DFT results

r2SCAN run on RhTi in No. 123, +3% uniaxial deformation along [001], cell otherwise fixed finished: avg. Fermi velocity vF = 3.592 10⁵ m/s, E_strain = 10.24 meV per atom, uniaxial stress (tension positive) = 8.278 GPa
HSEsol run on BiInAu₂ in No. 123, uniaxially strained by -1.5% along [100] (remark: doubtful: the k-mesh, or the interpolation on it, may be too coarse) finished: electronic DOS in a window of about ±0.2 eV centered on the Fermi energy = 0.413 states/eV per atom, avg. Fermi velocity vF = 9.762 10⁵ m/s, E_strain = -1.205 meV per atom, uniaxial stress (tension positive) = 0.942 GPa
SevenNet-0 (machine-learned potential) run on Al₂Ga₃N₄As in No. 8 finished: lowest optical phonon frequency at Γ (imaginary shown as negative) = 74.54 cm^-1
r2SCAN+D3(BJ) run on HgI in No. 139 finished: electron band mass = 0.21 m_0
r2SCAN+D3(BJ) run on SO₂ in No. 41, uniaxially strained by -2% along [010] finished: V/N = 16.7 Å^3/atom [measured: unstrained SO2 (Aea2): volume = 18.45 Å³/atom (143 K, diffraction)]
r2SCAN+D3(BJ) run on Te₂O₂SeS in No. 6, -1% equibiaxial strain in (001) finished: directional harmonic mean hole mass ⟨1/mh*⟩⁻¹ = 0.741 m_0, median energy of optical excitations = 4.249 eV, E_strain = 1.242 meV per atom, average of the two in-plane principal stresses (tension taken as positive) = -0.934 GPa
PET-MAD-S 1.6 (machine-learned potential) run on Ta3NbRu4 in I4/mmm finished: elastic stiffness constant C44 = 42.44 GPa, Poisson's ratio νH in the Hill approximation = 0.384, aggregate compressional wave velocity VP = 4.422 km/s, polycrystalline shear wave velocity = 1.916 km/s, elastic-constant Debye temperature TD = 256.6 K
PBEsol+DMFT run on VSn₂Te₄ in No. 2 finished: largest screened d-shell local moment in the paramagnetic phase = 2.813 Bohr magnetons, max. instantaneous d moment = 3.058 Bohr magnetons
OFR2 run on PtVNb₂ in No. 131, ferromagnetic (remark: doubtful) finished: V/N = 16.0 Å^3/atom
PBEsol run on Sr2Ni2SnSi3 in Cm, -1.5% uniaxial strain along [100] finished: electronic DOS in a window of about ±0.4 eV centered on the Fermi energy = 0.445 states/eV per atom, E_strain = 1.347 meV per atom, uniaxial stress (tension positive) = -1.524 GPa
MACE-MPA-0 (machine-learned potential) run on rutile TaO2 in P42/mnm finished: V/N = 12.0 Å^3/atom [measured: TaO2 (I41/a): volume = 11.31 Å³/atom (diffraction)]
SevenNet-l3i5+D3(BJ) (machine-learned potential) run on C₁₀H₁₅N₃O₈ in No. 1, 4 GPa finished: V/N = 7.4 Å^3/atom [measured: C10H15N3O8 (P1) at ambient pressure: volume = 8.78 Å³/atom (291 K, diffraction)]
rVV10 run on CBr₄ phase II, 4 GPa finished: calculated band gap = 2.15 eV
r2SCAN run on TaNaF₆ in No. 225 finished: V/N = 18.0 Å^3/atom
r2SCAN run on In₆AgAuNi₄ in No. 10 finished: electronic DOS in a window of about ±0.4 eV centered on the Fermi energy = 0.442 states/eV per atom
r2SCAN+D3(BJ) run on fcc Ar finished: calculated band gap = 9.58 eV [measured: band gap = 14.2 eV (exciton series limit in absorption and reflection)]
r2SCAN run on In₄AuPd₇ in No. 187 finished: reflectance at 589 nm = 60.83 %, 589 nm refractive index = 1.542, extinction coefficient at 589 nm = 3.048, 193 nm refractive index = 1.507, extinction coefficient at 193 nm = 1.616
PET-OMat-S (machine-learned potential) run on WRuNi2Ge2 in P4mm finished: elastic stiffness constant C44 = 56.54 GPa, Poisson's ratio νH in the Hill approximation = 0.410
r2SCAN run on Ga₃InN₃Sb in No. 8, +1.2% equibiaxial strain in (001) (remark: doubtful) finished: electronic DOS in a window of about ±0.2 eV centered on the Fermi energy = 0.156 states/eV per atom, E_strain = 1.202 meV per atom
PET-OMat-S (machine-learned potential) run on Nb4AgAlC2 in P-6m2 (remark: without LO-TO splitting) finished: highest optical phonon frequency at Γ = 639 cm^-1
r2SCAN run on IrPtNi2Si5 in Imm2 finished: electronic DOS in a window of about ±0.2 eV centered on the Fermi energy = 0.336 states/eV per atom
SOGGA11 run on Al₂Ga₃P₄As in No. 160, in the In₃Al₂P₄As lattice finished: electron band mass = 0.06 m_0
r2SCAN run on TaRh in Pmma finished: elastic-constant Debye temperature TD = 295.6 K
LDA run on Li₂SiSO₆ in No. 146 finished: directional harmonic mean hole mass ⟨1/mh*⟩⁻¹ = 3.051 m_0